| Compound | Space group | Case | Theory | Result | measured |
|---|---|---|---|---|---|
| tetragonal Y$_{2}$Pd$_{2}$In | P4/mbm | - | PBEsol | density 7.877 g/cc; average nearest-neighbor distance ⟨d$_{NN}$⟩ 2.840 Å; a-axis length 7.670 Å; lattice constant c 3.622 Å; mean bond length between the Y site and its 6 nearest neighbours 2.909 Å | - |
| tetragonal Zn$_{8}$Pb | I4/mmm | - | r2SCAN | density 8.167 g/cc; average nearest-neighbor distance ⟨d$_{NN}$⟩ 2.635 Å; a-axis length 8.584 Å; lattice constant c 4.030 Å; mean bond length between the Zn site and its 12 nearest neighbours 2.845 Å | - |
| tetragonal CaRu$_{2}$BSi$_{2}$ | P4/mmm | - | r2SCAN | density 5.724 g/cc; average nearest-neighbor distance ⟨d$_{NN}$⟩ 2.274 Å; a-axis length 4.112 Å; lattice constant c 5.305 Å; mean bond length between the Si site and its 5 nearest neighbours 2.494 Å | - |
| SrEuPd2As2 | Imm2 | - | PBEsol | density 7.551 g/cc; average nearest-neighbor distance ⟨d$_{NN}$⟩ 2.699 Å; a-axis length 4.249 Å; lattice parameter b 16.91 Å; lattice constant c 7.375 Å; mean bond length between the Eu site and its 12 nearest neighbours 3.231 Å | - |
| KNaLiCu3P2 | R3m | - | r2SCAN | density 3.599 g/cc; average nearest-neighbor distance ⟨d$_{NN}$⟩ 2.559 Å; a-axis length 5.154 Å; lattice constant c 19.35 Å; mean bond length between the Cu site and its 2 nearest neighbours 2.240 Å | - |
| tetragonal MnPtP | P4/nmm | - | PBEsol | density 11.46 g/cc; average nearest-neighbor distance ⟨d$_{NN}$⟩ 2.233 Å; a-axis length 3.691 Å; lattice constant c 5.979 Å; mean bond length between the Pt site and its 8 nearest neighbours 2.547 Å | - |
| tetragonal ordered W$_{0.5}$Mo$_{0.5}$Pt | P4/mmm | - | r2SCAN | density 18.21 g/cc; average nearest-neighbor distance ⟨d$_{NN}$⟩ 2.715 Å; a-axis length 2.715 Å; lattice constant c 8.291 Å; mean bond length between the Pt site and its 12 nearest neighbours 2.788 Å | - |
| triclinic AgCu$_{2}$MnSe$_{4}$ | P1 | - | r2SCAN | density 5.646 g/cc; average nearest-neighbor distance ⟨d$_{NN}$⟩ 2.402 Å; a-axis length 6.834 Å; lattice parameter b 6.913 Å; lattice constant c 7.995 Å | - |
| Na5BiO5 | C2/m | - | r2SCAN | density 4.446 g/cc; average nearest-neighbor distance ⟨d$_{NN}$⟩ 2.206 Å; a-axis length 10.82 Å; lattice parameter b 4.527 Å; lattice constant c 6.498 Å; lattice angle β of the conventional cell 108.6 ° | - |
| ZrTiW2C3 | Cm | - | r2SCAN | density 10.55 g/cc; average nearest-neighbor distance ⟨d$_{NN}$⟩ 2.119 Å; a-axis length 10.47 Å; lattice parameter b 3.134 Å; lattice constant c 5.361 Å; lattice angle β of the conventional cell 103.8 ° | - |
| monoclinic ZnCdSbN$_{3}$ | Cm | - | r2SCAN | density 6.541 g/cc; average nearest-neighbor distance ⟨d$_{NN}$⟩ 2.030 Å; a-axis length 5.988 Å; lattice parameter b 10.38 Å; lattice constant c 11.16 Å; lattice angle β of the conventional cell 90.29 ° | - |
| orthorhombic YLu$_{2}$TaO$_{7}$ | Cmcm | - | r2SCAN | density 8.607 g/cc; average nearest-neighbor distance ⟨d$_{NN}$⟩ 2.078 Å; a-axis length 7.354 Å; lattice parameter b 10.37 Å; lattice constant c 7.408 Å; mean bond length between the Y site and its 8 nearest neighbours 2.459 Å | - |
| hexagonal Co$_{3}$Pd | P$\bar{6}$m2 | - | PBEsol | density 10.14 g/cc; average nearest-neighbor distance ⟨d$_{NN}$⟩ 2.454 Å; a-axis length 2.564 Å; lattice constant c 8.147 Å; mean bond length between the Pd site and its 12 nearest neighbours 2.592 Å | - |
| TaMn2In | P4/mmm | spins alternating (100) planes | PBEsol | density 11.39 g/cc; average nearest-neighbor distance ⟨d$_{NN}$⟩ 2.636 Å | - |
| ZnSnBi2 | Pmmn | - | r2SCAN | density 9.090 g/cc; average nearest-neighbor distance ⟨d$_{NN}$⟩ 3.002 Å; a-axis length 3.413 Å; lattice parameter b 6.084 Å; lattice constant c 10.59 Å; mean bond length between the Zn site and its 8 nearest neighbours 3.106 Å | - |
| rhombohedral Bi$_{2}$Sb$_{2}$Se$_{3}$ | R$\bar{3}$m | - | rev-vdW-DF2 | density 7.205 g/cc; average nearest-neighbor distance ⟨d$_{NN}$⟩ 2.931 Å; a-axis length 4.239 Å; lattice constant c 39.92 Å; mean first-shell distance at the Se site 2.995 Å | - |
| trigonal NaCuBrI | P3m1 | - | r2SCAN | density 3.938 g/cc; average nearest-neighbor distance ⟨d$_{NN}$⟩ 2.596 Å; a-axis length 4.389 Å; lattice constant c 7.413 Å; mean bond length between the Na site and its 4 nearest neighbours 2.840 Å | - |
| AgCu5 | R32 | - | r2SCAN | density 9.435 g/cc; average nearest-neighbor distance ⟨d$_{NN}$⟩ 2.566 Å; a-axis length 4.505 Å; lattice constant c 12.78 Å; mean bond length between the Ag site and its 12 nearest neighbours 2.610 Å | - |
| CrCo2Ge | Fm-3m | -1.5% biaxial strain in the (110) plane | PBEsol | density 9.060 g/cc; average nearest-neighbor distance ⟨d$_{NN}$⟩ 2.413 Å; minimum first-shell distance around Co 2.412 Å; maximum distance from Co to its first-shell neighbors 2.458 Å; ε$_{⊥}$ (normal to the (110) plane) 1.157 % | - |
| tetragonal NpCuAsO | P4/nmm | - | PBEsol | density 10.93 g/cc; average nearest-neighbor distance ⟨d$_{NN}$⟩ 2.355 Å; a-axis length 3.798 Å; lattice constant c 8.246 Å; mean bond length between the As site and its 4 nearest neighbours 2.432 Å | - |
| monoclinic ordered BiSe$_{1.5}$S$_{0.5}$ | Cm | - | HSE06+D3 | density 7.041 g/cc; average nearest-neighbor distance ⟨d$_{NN}$⟩ 2.542 Å; a-axis length 16.54 Å; lattice parameter b 4.122 Å; lattice constant c 12.00 Å; lattice angle β of the conventional cell 127.6 ° | - |
| tetragonal Sr$_{5}$Bi$_{2}$OTe | P4/mmm | - | HSE06 | density 5.521 g/cc; average nearest-neighbor distance ⟨d$_{NN}$⟩ 2.996 Å; a-axis length 4.974 Å; lattice constant c 12.16 Å; mean bond length between the Te site and its 2 nearest neighbours 3.210 Å | - |
| Ti5Fe4Au | P4/mmm | - | r2SCAN | density 8.100 g/cc; average nearest-neighbor distance ⟨d$_{NN}$⟩ 2.573 Å; a-axis length 2.915 Å; lattice constant c 15.92 Å; mean bond length between the Au site and its 14 nearest neighbours 2.991 Å | - |
| tetragonal Sr$_{3}$Ga$_{2}$Cu$_{2}$O$_{5}$Se$_{2}$ | I4/mmm | - | r2SCAN | density 6.061 g/cc; average nearest-neighbor distance ⟨d$_{NN}$⟩ 2.237 Å; a-axis length 3.919 Å; lattice constant c 27.38 Å; mean bond length between the Ga site and its 5 nearest neighbours 1.957 Å | - |
| tetragonal YCo$_{2}$As$_{2}$ | I4/mmm | - | PBEsol | density 7.737 g/cc; average nearest-neighbor distance ⟨d$_{NN}$⟩ 2.450 Å; a-axis length 3.937 Å; lattice constant c 9.876 Å; mean bond length between the As site and its 5 nearest neighbours 2.352 Å | - |
| orthorhombic Nb$_{2}$O$_{5}$ | Pnma | - | r2SCAN | density 4.483 g/cc; average nearest-neighbor distance ⟨d$_{NN}$⟩ 1.863 Å; a-axis length 10.33 Å; lattice parameter b 3.802 Å; lattice constant c 10.02 Å | Nb2O5 (phase not stated): density = 4.7 g/cm³ |
| orthorhombic Pb$_{2}$Hg$_{3}$SeTe$_{4}$ | Immm | - | r2SCAN | density 8.894 g/cc; average nearest-neighbor distance ⟨d$_{NN}$⟩ 3.013 Å; a-axis length 4.319 Å; lattice parameter b 6.404 Å; lattice constant c 21.68 Å; mean bond length between the Hg site and its 6 nearest neighbours 3.091 Å | - |
| orthorhombic Fe$_{14}$CoPb | Cmmm | - | PBEsol | density 9.273 g/cc; average nearest-neighbor distance ⟨d$_{NN}$⟩ 2.425 Å; a-axis length 5.764 Å; lattice parameter b 8.106 Å; lattice constant c 8.033 Å; mean bond length between the Pb site and its 14 nearest neighbours 2.684 Å | - |
| orthorhombic CaLaIrAu | Amm2 | - | PBEsol | density 9.953 g/cc; average nearest-neighbor distance ⟨d$_{NN}$⟩ 2.894 Å; a-axis length 4.193 Å; lattice parameter b 3.985 Å; lattice constant c 11.35 Å; mean bond length between the Au site and its 2 nearest neighbours 2.821 Å | - |
| monoclinic Au$_{4}$Ag$_{2}$Bi$_{3}$ | C2/m | - | PBEsol | density 14.02 g/cc; average nearest-neighbor distance ⟨d$_{NN}$⟩ 2.843 Å; a-axis length 10.98 Å; lattice parameter b 3.196 Å; lattice constant c 11.15 Å; lattice angle β of the conventional cell 99.32 ° | - |
| cubic Ba$_{2}$UMnO$_{6}$ | Fm$\bar{3}$m | - | PBEsol | density 7.580 g/cc; average nearest-neighbor distance ⟨d$_{NN}$⟩ 2.252 Å; a-axis length 8.347 Å; mean bond length between the Mn site and its 4 nearest neighbours 2.075 Å | a = 8.52 Å (experimental value quoted from Galasso) |
| trigonal Ta$_{2}$HfGe$_{3}$C$_{6}$ | P3m1 | - | r2SCAN | density 8.569 g/cc; average nearest-neighbor distance ⟨d$_{NN}$⟩ 2.033 Å; a-axis length 3.323 Å; lattice constant c 16.82 Å; mean bond length between the Hf site and its 4 nearest neighbours 2.132 Å | - |